Simulation summary

[AM05] rock-salt ScN [Fm-3m]: Poisson's ratio (Hill average) = 0.185, longitudinal speed of sound in a polycrystal = 9.906 km/s, transverse speed of sound in a polycrystal = 6.160 km/s, elastic Debye temperature = 904.1 K [measured: Debye temperature = 721 K]
[LDA] ordered Hf0.25Ti0.75N [Pm-3m]: Poisson's ratio (Hill average) = 0.232, longitudinal speed of sound in a polycrystal = 8.424 km/s, transverse speed of sound in a polycrystal = 4.978 km/s, elastic Debye temperature = 768.5 K
[GGA-PBEsol] elpasolite Cs2NaYCl6, lattice parameters set to Cs2NaLaCl6 values: Poisson's ratio (Hill average) = 0.242, longitudinal speed of sound in a polycrystal = 2.844 km/s, transverse speed of sound in a polycrystal = 1.659 km/s, elastic Debye temperature = 171.8 K
[r²SCAN] zinc-blende CdTe [F-43m]: Poisson's ratio (Hill average) = 0.344, longitudinal speed of sound in a polycrystal = 3.232 km/s, transverse speed of sound in a polycrystal = 1.578 km/s, elastic Debye temperature = 160.9 K [measured: Poisson's ratio = 0.4, longitudinal speed of sound = 3.35 km/s (zincblende), transverse speed of sound = 1.7 km/s (zincblende, 300 K), Debye temperature = 160 K (cubic)]
[GFN1-xTB (tight binding)] Ge7C [P-43m]: Poisson's ratio (Hill average) = 0.310, Vickers hardness (empirical estimate) = 5.501 GPa, longitudinal speed of sound in a polycrystal = 5.106 km/s, transverse speed of sound in a polycrystal = 2.678 km/s, elastic Debye temperature = 321.9 K
[LDA] zinc-blende AlP [F-43m]: Poisson's ratio (Hill average) = 0.276, Vickers hardness (empirical estimate) = 7.166 GPa, longitudinal speed of sound in a polycrystal = 7.990 km/s, transverse speed of sound in a polycrystal = 4.446 km/s, elastic Debye temperature = 542.7 K [measured: microindentation hardness = 5.5 GPa, Debye temperature = 687 K (300 K)]
[GGA-PBEsol] La3InO [Pm-3m], on the lattice of Pr3InO: Poisson's ratio (Hill average) = 0.297, longitudinal speed of sound in a polycrystal = 4.746 km/s, transverse speed of sound in a polycrystal = 2.548 km/s, elastic Debye temperature = 299.8 K
[GGA-PBEsol] AgSn2 [Fm-3m]: Poisson's ratio (Hill average) = 0.472
[r²SCAN] TlCaF3 [Pm-3m], lattice parameters set to CsCaF3 values: Poisson's ratio (Hill average) = 0.276, longitudinal speed of sound in a polycrystal = 3.789 km/s, transverse speed of sound in a polycrystal = 2.108 km/s, elastic Debye temperature = 264.0 K
[GGA-PBE] TlCaCl3 [Pm-3m]: Poisson's ratio (Hill average) = 0.302, longitudinal speed of sound in a polycrystal = 3.309 km/s, transverse speed of sound in a polycrystal = 1.764 km/s, elastic Debye temperature = 185.9 K
[GGA-PBE] ZrPtSi [F-43m], lattice parameters set to TiPtSi values: Poisson's ratio (Hill average) = 0.359, longitudinal speed of sound in a polycrystal = 5.859 km/s, transverse speed of sound in a polycrystal = 2.747 km/s, elastic Debye temperature = 357.1 K
[r²SCAN] KBr [Fm-3m], lattice parameters set to KI values: Poisson's ratio (Hill average) = 0.105, longitudinal speed of sound in a polycrystal = 2.227 km/s, transverse speed of sound in a polycrystal = 1.480 km/s, elastic Debye temperature = 135.8 K [measured: unstrained KBr (cubic, Fm-3m): Debye temperature = 174 K; unstrained KBr (rock salt, Fm-3m): Poisson's ratio = 0.276 (single crystal, 300 K, Hill average of single-crystal constants, ultrasonic pulse), longitudinal speed of sound = 3.051 km/s (single crystal, 300 K, Hill average of single-crystal constants, ultrasonic pulse), transverse speed of sound = 1.696 km/s (single crystal, 300 K, Hill average of single-crystal constants, ultrasonic pulse)]
[PW91] RbPbBr3 [Pm-3m], at 2 GPa: Poisson's ratio (Hill average) = 0.356
[GGA-PBEsol] ordered Rb0.5Li0.5TaO3 [Fm-3m]: Poisson's ratio (Hill average) = 0.251, longitudinal speed of sound in a polycrystal = 7.137 km/s, transverse speed of sound in a polycrystal = 4.114 km/s, elastic Debye temperature = 584.0 K
[r²SCAN] rock-salt InN [Fm-3m]: Poisson's ratio (Hill average) = 0.254, longitudinal speed of sound in a polycrystal = 6.266 km/s, transverse speed of sound in a polycrystal = 3.599 km/s, elastic Debye temperature = 510.4 K [measured: InN (wurtzite, P63mc): Debye temperature = 660 K (calorimetric, calorimetry)]
[GGA-PBE] Hf3InN4 [Pm-3m]: Poisson's ratio (Hill average) = 0.290, longitudinal speed of sound in a polycrystal = 5.532 km/s, transverse speed of sound in a polycrystal = 3.010 km/s, elastic Debye temperature = 433.8 K
[GGA-PBEsol] C15 ZrZn2: Poisson's ratio (Hill average) = 0.284, longitudinal speed of sound in a polycrystal = 5.090 km/s, transverse speed of sound in a polycrystal = 2.794 km/s, elastic Debye temperature = 367.7 K [measured: Debye temperature = 327 K (cubic Laves phase, MgCu2 type, polycrystal, calorimetric, at 0 K, zero field)]
[GGA-PBEsol] cubic Li3Bi: Poisson's ratio (Hill average) = 0.190
[GGA-PBEsol] GaP [F-43m], lattice parameters set to GaAs values: Poisson's ratio (Hill average) = 0.127, longitudinal speed of sound in a polycrystal = 5.399 km/s, transverse speed of sound in a polycrystal = 3.531 km/s, elastic Debye temperature = 406.8 K [measured: unstrained GaP (F-43m): Poisson's ratio = 0.31 (single crystal), longitudinal speed of sound = 6.32 km/s (298 K), transverse speed of sound = 3.75 km/s; unstrained GaP (zincblende, F-43m): Debye temperature = 456 K]
[GGA-PBE] LiPbH3 [Pm-3m]: Poisson's ratio (Hill average) = 0.222, longitudinal speed of sound in a polycrystal = 3.686 km/s, transverse speed of sound in a polycrystal = 2.204 km/s, elastic Debye temperature = 324.1 K
[GGA-PBE] cubic TiC: Poisson's ratio (Hill average) = 0.210, longitudinal speed of sound in a polycrystal = 10.01 km/s, transverse speed of sound in a polycrystal = 6.063 km/s, elastic Debye temperature = 921.0 K, mean Fermi velocity = 5.677 10⁵ m/s [measured: Poisson's ratio = 0.182 (rock salt), longitudinal speed of sound = 10.03 km/s (298 K), transverse speed of sound = 6.1 km/s (ceramic, 96% dense, pulse-echo ultrasonic), Debye temperature = 841 K]
[GGA-PBE] ordered InAs0.25P0.75 [P-43m]: Poisson's ratio (Hill average) = 0.278, Vickers hardness (empirical estimate) = 4.485 GPa, longitudinal speed of sound in a polycrystal = 4.487 km/s, transverse speed of sound in a polycrystal = 2.490 km/s, elastic Debye temperature = 274.7 K
[GGA-PBEsol] rock-salt AgI: Poisson's ratio (Hill average) = 0.365, longitudinal speed of sound in a polycrystal = 3.011 km/s, transverse speed of sound in a polycrystal = 1.387 km/s, elastic Debye temperature = 155.1 K [measured: AgI (B3, F-43m): transverse speed of sound = 0.86 km/s (polycrystal); AgI (phase not stated): longitudinal speed of sound = 2.29 km/s (298 K); AgI (wurtzite, P63mc): Poisson's ratio = 0.413 (298 K, Hill average of measured single-crystal constants, ultrasonic pulse); AgI (zinc-blende, F-43m): Debye temperature = 130 K (approximate rounded value, literature scatter up to 20%)]
[optB86b-vdW] GaRu3C [Pm-3m]: Poisson's ratio (Hill average) = 0.292, longitudinal speed of sound in a polycrystal = 6.592 km/s, transverse speed of sound in a polycrystal = 3.572 km/s, elastic Debye temperature = 506.7 K
[revTPSS] cubic PbZrO3: Poisson's ratio (Hill average) = 0.288, longitudinal speed of sound in a polycrystal = 5.881 km/s, transverse speed of sound in a polycrystal = 3.209 km/s, elastic Debye temperature = 438.2 K
[PBE+D3] B4SbAs3 [P-43m]: Poisson's ratio (Hill average) = 0.141, Vickers hardness (empirical estimate) = 16.98 GPa, longitudinal speed of sound in a polycrystal = 7.030 km/s, transverse speed of sound in a polycrystal = 4.546 km/s, elastic Debye temperature = 603.9 K
[r²SCAN] cubic Laves phase LuAl2, lattice parameters set to ScAl2 values: Poisson's ratio (Hill average) = 0.204, longitudinal speed of sound in a polycrystal = 5.664 km/s, transverse speed of sound in a polycrystal = 3.453 km/s, elastic Debye temperature = 433.3 K [measured: unstrained LuAl2 (MgCu2 type, Fd-3m): Debye temperature = 384 K (calorimetric, specific heat)]
[r²SCAN] rock-salt GaN [Fm-3m]: Poisson's ratio (Hill average) = 0.225, longitudinal speed of sound in a polycrystal = 7.848 km/s, transverse speed of sound in a polycrystal = 4.675 km/s, elastic Debye temperature = 729.7 K [measured: GaN (P63mc): Poisson's ratio = 0.23 (biaxial strain, survey of literature data, x-ray lattice strain), longitudinal speed of sound = 7.799 km/s (single crystal, average of measured single-crystal elastic constants), transverse speed of sound = 4.444 km/s (single crystal, average of measured single-crystal elastic constants), Debye temperature = 600 K (298 K)]
[r2SCAN+rVV10] AuCu3-type ScIn3: Poisson's ratio (Hill average) = 0.320, longitudinal speed of sound in a polycrystal = 3.799 km/s, transverse speed of sound in a polycrystal = 1.955 km/s, elastic Debye temperature = 231.1 K
[GGA-PBE] rock-salt ScP [Fm-3m]: Poisson's ratio (Hill average) = 0.232, longitudinal speed of sound in a polycrystal = 7.376 km/s, transverse speed of sound in a polycrystal = 4.358 km/s, elastic Debye temperature = 540.9 K
[LDA] hawleyite (CdS): Poisson's ratio (Hill average) = 0.390, longitudinal speed of sound in a polycrystal = 4.514 km/s, transverse speed of sound in a polycrystal = 1.917 km/s, elastic Debye temperature = 224.8 K [measured: CdS (P63mc): Poisson's ratio = 0.38, transverse speed of sound = 1.79 km/s; CdS (wurtzite, P63mc): longitudinal speed of sound = 4.24 km/s, Debye temperature = 215 K (calorimetric, low-temperature limit)]
[SCAN] B3 ZnO: Poisson's ratio (Hill average) = 0.346, longitudinal speed of sound in a polycrystal = 6.372 km/s, transverse speed of sound in a polycrystal = 3.094 km/s, elastic Debye temperature = 454.4 K [measured: ZnO (P63mc): longitudinal speed of sound = 6350 m/s, transverse speed of sound = 2835 m/s (ceramic, microwave sintered, extrapolated to zero porosity, ultrasonic velocity); ZnO (wurtzite, P63mc): Poisson's ratio = 0.357 (single crystal, 293 K, Hill average from single-crystal constants, ultrasonic pulse), Debye temperature = 416 K (extrapolated to 0 K)]